Li2MgHgN2 [R3m] | DFT-r2SCAN | cell volume per atom: 11.7 Å³/atom
LaCuO₂ [Pmma, no. 51] | PBEsol0 | cell volume per atom: 15.7 Å³/atom [expt.: LaCuO2 (R-3m): volume = 18.10 Å³/atom (diffraction)]
MgZnCdBeSe4 [I-4] | DFT-HSE06 | cell volume per atom: 23.4 Å³/atom
Ag2GaInS4 [I-4] | PET-OMAD-S (machine-learned potential) | cell volume per atom: 22.4 Å³/atom
HfTiSe4 [P2/m], at 2 GPa | DFT (LDA) | cell volume per atom: 20.7 Å³/atom
ScBiV2O8 [I-4m2] | DFT-r2SCAN | cell volume per atom: 13.1 Å³/atom
Y₂AlSi₃ [Imm2, no. 44] | BEEF-vdW | cell volume per atom: 19.7 Å³/atom
CaMgGe [P63/mmc] | DFT-HSE06 | cell volume per atom: 23.5 Å³/atom
LaLuO₃ (lanthanum lutetium oxide) [Pmn2₁, no. 31] | DFT-PBEsol | cell volume per atom: 13.6 Å³/atom
CaGe₄O₉ [C2, no. 5], -0.5% (010) biaxial strain | DFT (LDA) | cell volume per atom: 11.6 Å³/atom
zinc-blende beryllium sulfide [F4̄3m, no. 216] | DFT-PBEsol | cell volume per atom: 14.2 Å³/atom
Li3Nb2VCo3Al3 [Imm2] | DFT-PBEsol | cell volume per atom: 12.4 Å³/atom
AlB₂N₃ [Cm, no. 8], under 12 GPa pressure | DFT (LDA) | cell volume per atom: 7.9 Å³/atom
YGaF₆ [Fm3̄m, no. 225] | MS-B86bl | cell volume per atom: 17.2 Å³/atom
Ti2Cu2Si2AsP [P4mm] | PET-OMat-S (machine-learned potential) | cell volume per atom: 14.2 Å³/atom
TiSe₂ (titanium diselenide) [P2₁/c, no. 14] | CHGNet 0.3.0 (machine-learned potential) | cell volume per atom: 20.7 Å³/atom [expt.: TiSe2 (P-3m1): volume = 21.60 Å³/atom (diffraction)]